DFT results

Crystal; Symmetry; Case; Functional; Result; lab value
orthorhombic Sb; #65; -; DFT-LDA; DOS near EF (about ±0.4 eV) 0.535 states/eV per atom; -
cubic Na2O; #224; -; PET-OMat-S (machine-learned potential); V/N 21.5 Å3/atom; Na2O (Fm-3m): volume = 14.25 Å³/atom (diffraction)
SnZnO2; P4mm; at 1.5 GPa; mBJ; calculated band gap Eg 1.99 eV; -
ZrGeSi4N8; Pm; -3.6% biaxial strain in the (001) plane; GFN1-xTB (tight binding); "E(ε) − E(0) 27.30 meV/atom; average in-plane normal stress (+ tensile, − compressive) -10.62 GPa"; -
trigonal Al2GaAs3; #156; +1.5% biaxial strain parallel to (0001), zero out-of-plane strain; DFT (PBEsol); lowest optical phonon frequency at Γ (imaginary shown as negative) 59.57 1/cm; -
VBiTe3; -; two-dimensional crystal, at the lattice parameters of BiSbTe3; DFT (PBE); "average nearest-neighbor distance ⟨dNN⟩ 2.915 angstrom; thickness d from the bottommost to the topmost atom 6.569 angstrom; mean V-site bond distance (CN = 6) 2.865 angstrom"; -
SrHf5; P2/m; +0.75% uniaxial strain along [010]; r2SCAN meta-GGA; "largest Sr–ligand distance in the first coordination shell 3.625 angstrom; mean transverse strain ε_trans -0.153 %"; -
MoReS4; -; two-dimensional crystal; r2SCAN meta-GGA; DOS near EF (about ±0.2 eV) 0.470 states/eV per atom; -
orthorhombic NbTi2Ba3O9; #65; -; MACE-MPA-0 (machine-learned potential); V/N 13.6 Å3/atom; -
rhombohedral MnSe; #166; +2% biaxial strain parallel to (0001), zero out-of-plane strain; WC; maximum site-projected spin moment 4.228 Bohr magnetons; -
Cs4Au6S5; P31m; +1% uniaxial strain along [0001]; DFT (PBEsol); "unit cell dimension a 10.21 angstrom; unit-cell edge length c 5.377 angstrom; mass per unit volume 6.415 g/cc; average nearest-neighbor distance ⟨dNN⟩ 2.621 angstrom; distance from sulfur to the closest atom in its first coordination shell 2.298 angstrom; largest S–ligand distance in the first coordination shell 2.305 angstrom"; unstrained Cs4Au6S5 (P31m): a = 10.243 Å (single crystal, single-crystal X-ray diffraction)
orthorhombic MnCsOF3; #55; -; PBE+U; ΔEf -2.46 eV/atom; -